Ni2PtCo in I-4m2 was studied in rev-vdW-DF2 (remark: doubtful: it includes the strain energy of another functional's geometry), where its E_form equals -0.06 eV/atom.

Within SevenNet-0 (machine-learned potential), RuLuSr2O6 in P4/mmm (remark: not the ground state) is found to have a C44 of 24.28 GPa, a Hill-averaged Poisson ratio of 0.332, a vL (polycrystal) of 5.467 km/s, a transverse elastic wave velocity in the polycrystal of 2.741 km/s and a Debye temperature from elastic constants of 379.5 K.

VFe2Al in P4/mmm was studied in PET-OMat-S (machine-learned potential), where its lowest optical phonon frequency at Γ (imaginary shown as negative) equals 183.7 cm-1.

O in P42/mnm (at 8 gigapascals) was studied in sX-LDA, where its extinction coefficient κ (λ = 589 nm) equals 0.000 and its extinction coefficient κ (λ = 193 nm) equals 0.000.

Within sX-LDA, C4H4Cl2 in P-1 (at 1.5 gigapascals) is found to have a computed band gap of 2.98 eV.

Within DFT (PBEsol), Hf5Pb in Cmmm (on the lattice of Nb5Pb) is found to have an electronic density of states near the Fermi level (within about 0.2 eV) of 1.193 states/eV per atom.

Within BEEF-vdW, Zn2BaAs2 in P-3m1 is found to have a volume of 25.2 Å3/atom. As measured, Zn2BaAs2 (Pnma) has a volume of 23.19 Å³/atom (diffraction).

NiCoZr2Si2 in C2/m (uniaxial strain ε = -1.5% along [100]) was studied in r2SCAN+SOC, where its electronic density of states near the Fermi level (within about 0.2 eV) equals 0.517 states/eV per atom.

Within PBEsol+D3, ordered ZnS0.5Se0.5 in R3m (at 3 gigapascals) is found to have an average electron effective mass of 0.14 m_0.

YNi2In in P63/mmc was studied in PBEsol+DMFT, where its largest paramagnetic-state d-shell local moment at long times equals 0.050 μ_B, its largest instantaneous d-shell magnetic moment equals 0.983 μ_B and its quasiparticle mass enhancement equals 1.208.

Ti7Mn2 in C2/m (+1.6% biaxial strain in the (001) plane, other dimensions held) was studied in DFT (PBEsol), where its electronic density of states near the Fermi level (within about 0.2 eV) equals 1.070 states/eV per atom, its energy difference ΔE with respect to the unstrained lattice equals 7.264 meV per atom and its mean in-plane stress σ∥ (positive = tensile) equals 4.954 GPa.

COTe in R3m (at 0.5 gigapascals) was studied in HISS, where its computed minimum vertical band gap equals 4.221 eV and its harmonic average of the effective mass of holes over crystal directions equals 1.336 m_0.

Within PBEsol+SOC, Cr3TaS8 in R-3m (↑↑↓) is found to have a net magnetic moment μ of 0.17 μ_B/atom.

C2N2Se in Cmce (at 8 GPa) was studied in DFT (LDA) (remark: without LO-TO splitting), where its top zone-centre optical mode equals 2259 cm-1.

CSe2 in Pbcn was studied in HSE06+D3 (remark: doubtful), where its average electron effective mass equals 1.25 m_0.

NaSbO3 in Cmcm (uniaxial strain ε = +1% along [010]) was studied in optB88-vdW (remark: doubtful), where its harmonic average of the effective mass of holes over crystal directions equals 1.638 m_0.

YIn3Sc2Sb6 in P3m1 was studied in MACE-MPA-0 (machine-learned potential), where its volume equals 28.0 Å3/atom.

Within rVV10, C10Br8 in P21/c is found to have a volume of 21.0 Å3/atom. As measured, C10Br8 (Pbcn) has a volume of 20.44 Å³/atom (100 K, diffraction).

Ag3HfRh8 in P3m1 was studied in DFT (LDA), where its electronic density of states near the Fermi level (within about 0.4 eV) equals 1.057 states/eV per atom.

InScSi2 in P-3m1 (at the lattice parameters of ScAlSi2) was studied in AM05, where its electronic density of states near the Fermi level (within about 0.2 eV) equals 0.283 states/eV per atom.

Within DFT (r2SCAN), Zr4O2SbS in P-6m2 (shear strain of +1.5% between the [0001] and [1-100] directions) is found to have an electronic density of states near the Fermi level (within about 0.2 eV) of 0.486 states/eV per atom, an energy difference ΔE with respect to the unstrained lattice of 0.862 meV per atom and a shearing stress (τ) of 1.138 GPa.

Within DFT (LDA), CBr4 phase II (at 4 gigapascals) is found to have an average electron effective mass of 1.68 m_0.

Sc3AlSe3S3 in R3 was studied in MS0, where its harmonic average of the effective mass of holes over crystal directions equals 0.521 m_0.

Within PBEsol+DMFT, VMnSe3 in P21/m is found to have a largest paramagnetic-state d-shell local moment at long times of 3.769 μ_B and a largest instantaneous d-shell magnetic moment of 3.909 μ_B.

Within rSCAN, SnKAs in P63mc is found to have an average electron effective mass of 0.11 m_0.

Within OFR2, beta-Fe2O3 is found to have a net magnetic moment μ of 1.59 μ_B/atom. Experiment gives Fe2O3 (γ, Fd-3m) a saturation moment per atom of 0.46 μB (extrapolated to 0 K).

SnZn2As3 in Cm was studied in MACE-MPA-0 (machine-learned potential) (remark: without LO-TO splitting), where its top zone-centre optical mode equals 222 cm-1.

Within r2SCAN+D3(BJ), C6H4Br2O2Se in Pc is found to have a volume of 13.8 Å3/atom. Experiment gives C6H4Br2O2Se (Pc) a volume of 13.96 Å³/atom (120 K, diffraction).

MgHfZnCd in I4/mmm was studied in SG4 (remark: doubtful: it includes the strain energy of another functional's geometry), where its E_form equals -0.10 eV/atom.

K2SiAsP in Ima2 (-2.4% uniaxial strain along [001]) was studied in MACE-MPA-0 (machine-learned potential), where its volume equals 28.4 Å3/atom.

Within WC, Sn3Au4La in P4/mmm is found to have a computed band gap of 0.00 eV.

Within PET-OMat-S (machine-learned potential), GeSn6C in R3m is found to have a volume of 30.6 Å3/atom.